First-principles data

A free-standing 2D crystal of In3Al2GaSe6 (uniaxial strain ε_xx = +0.75%, x ∥ shortest lattice vector) was studied in CHGNet 0.3.0 (machine-learned potential), where its ΔE vs. the undeformed cell equals 0.086 meV per atom and its uniaxial membrane stress (negative in compression) equals 0.143 N/m. Ta2NbMoP4 (space group Pmm2) was studied in DFT (r2SCAN), where its D_calc equals 9.045 g/cc, its average nearest-neighbor distance ⟨d_NN⟩ equals 2.500 Å, its cell parameter a equals 3.302 Å, its unit cell dimension b equals 6.557 Å, its cell length c equals 5.721 Å and its mean distance between the niobium site and the 6 closest atoms equals 2.510 Å. Ti2I3Br3 (space group Pm) was studied in PBE+D3(BJ), where its net spin moment equals 0.04 μ_B/atom. Within DFT (PBE), In2Al2PAs3 (space group Cm) (-2.4% uniaxial strain along [010]) is found to have a computed minimum direct band gap of 0.786 eV. Within DFT (r2SCAN), BaZnGeSb2 (space group P-6m2) is found to have an atomic volume of 34.0 Å3/atom. Within PBE+D3(BJ), Sn2S2SeTe (space group P3m1) (+1.5% biaxial strain parallel to (0001)) is found to have a DOS near E_F (about ±0.2 eV) of 0.239 states/eV per atom, a ΔE vs. the undeformed cell of 3.480 meV per atom and a mean in-plane normal stress in the tension-positive convention of 1.556 GPa. Within GFN1-xTB (tight binding), Ga2AlBAs4 (space group P3m1) (-4.5% [1-100] uniaxial strain) is found to have an atomic volume of 20.2 Å3/atom. Within HSE06@PBE, InGa2BN4 (space group Cm) is found to have a computed band gap E_g of 2.20 eV. scandium(III) nitride (space group P63mc) (in the unit cell of InN) was studied in DFT (r2SCAN), where its frequency of the lowest Γ-point optical mode (negative values denote imaginary frequencies) equals 173.7 1/cm. InAlPSb (space group R3m) was studied in SevenNet-l3i5 (machine-learned potential), where its frequency of the lowest Γ-point optical mode (negative values denote imaginary frequencies) equals 62.31 1/cm. NbCoCu (space group Imma) (-1.2% uniaxial strain along [001]) was studied in DFT (PBEsol), where its maximum distance from Cu to its first-shell neighbors equals 2.375 Å and its strain averaged over the two transverse directions equals 0.454 %. CsMnF4 (space group P4/n) was studied in PBE+U, where its net spin moment equals 0.67 μ_B/atom. Within PBE+rVV10L, ordered InSe0.75S0.25 (space group P3m1) (remark: doubtful: it includes the strain energy of another functional's geometry) is found to have a formation energy of -0.49 eV per atom. Within SevenNet-l3i5 (machine-learned potential), Zn4TeO7 (space group F-43m) is found to have a K_0 of 126 GPa. Within DFT (PBEsol), Sn2Bi2SeTe4 (space group Cm) is found to have a D_calc of 6.999 g/cc, an average nearest-neighbor distance ⟨d_NN⟩ of 2.979 Å, a cell parameter a of 13.76 Å, a unit cell dimension b of 6.189 Å, a cell length c of 9.722 Å and a lattice angle β of the conventional cell of 134.5 deg. Mn6SnBi (space group P-6m2) was studied in DFT (PBE), where its cell parameter a equals 5.537 Å, its cell length c equals 4.333 Å, its D_calc equals 9.488 g/cc, its average nearest-neighbor distance ⟨d_NN⟩ equals 2.527 Å, its shortest bond length from Sn to its first coordination sphere equals 2.777 Å and its maximum distance from Sn to its first-shell neighbors equals 2.792 Å. beta-bismuth(I) iodide was studied in r²SCAN+D3(BJ), where its effective mass of electrons equals 0.20 mₑ. In the lab, it shows an electron mass of 0.15 m_e (2.6e+18 carriers per cm³, in the basal plane, Shubnikov-de Haas cyclotron mass). Within DFT (PBE), Zr3Ti3In2C2 (space group P-4m2) is found to have an atomic volume of 17.3 Å3/atom. ordered CdS0.8Se0.2 (space group Cm) (+1% biaxial strain parallel to (010)) was studied in Stillinger-Weber (force field), where its ΔE vs. the undeformed cell equals 2.151 meV per atom and its mean in-plane normal stress in the tension-positive convention equals 1.294 GPa. GaSb3SeTe5 (space group Pm) (on the lattice of InSb3SeTe5) was studied in hybrid DFT (HSE06) (remark: doubtful: the gap is so narrow that the bands may be crossed or inverted), where its computed minimum direct band gap equals 0.487 eV. Within SevenNet-0+D3(BJ) (machine-learned potential), MgZnHf2O6 (space group R3) is found to have an atomic volume of 11.5 Å3/atom. ordered Ta0.75Nb0.25N (space group C2) ([010]–[100] shear strain: +2.25%) was studied in rev-vdW-DF2, where its hole eff. mass (directional harmonic avg.) equals 0.178 mₑ. TiCo2Hg (space group Fm-3m) was studied in DFT (PBE), where its D_calc equals 10.89 g/cc, its average nearest-neighbor distance ⟨d_NN⟩ equals 2.627 Å, its cell parameter a equals 6.067 Å and its mean distance between the mercury site and the 8 closest atoms equals 2.627 Å. WMoTeSe3 (space group P1) was studied in optB88-vdW, where its computed minimum direct band gap equals 1.088 eV. Within DFT (PBE), Co3Ni2Si10 (space group Immm) is found to have a cell parameter a of 3.797 Å, a unit cell dimension b of 5.380 Å, a cell length c of 19.01 Å, a D_calc of 4.919 g/cc, an average nearest-neighbor distance ⟨d_NN⟩ of 2.315 Å and a shortest bond length from Co to its first coordination sphere of 2.308 Å. LiAgH2O2 (space group Pma2) (at 6 GPa) was studied in DFT (PBE), where its computed band gap E_g equals 1.16 eV. Zn3S2Se (space group P3m1) (+1% biaxial strain in the (0001) plane) was studied in PET-OMat-S (machine-learned potential), where its ΔE vs. the undeformed cell equals 1.755 meV per atom and its mean in-plane normal stress in the tension-positive convention equals 1.296 GPa. Li8HfO6 (space group R-3) was studied in DFT (PBEsol) (remark: doubtful), where its effective mass of electrons equals 1.49 mₑ. Within DFT (PBEsol), FeCoPt2 (space group Cmmm) is found to have a net spin moment of 1.45 μ_B/atom. A sheet of Y2S3 (on the lattice of Y2Se3) was studied in DFT (PBE), where its E_vac − E_CBM equals 4.27 eV. Within PBE+D4, K2NaGaP2 (space group Ibam) (-1.5% [010] uniaxial strain) (remark: doubtful) is found to have a hole eff. mass (directional harmonic avg.) of 0.524 mₑ. Within PET-OMAD-S+D3(BJ) (machine-learned potential), PbHgSeTe (space group P63mc) (+2.4% biaxial strain parallel to (0001)) is found to have an atomic volume of 33.3 Å3/atom.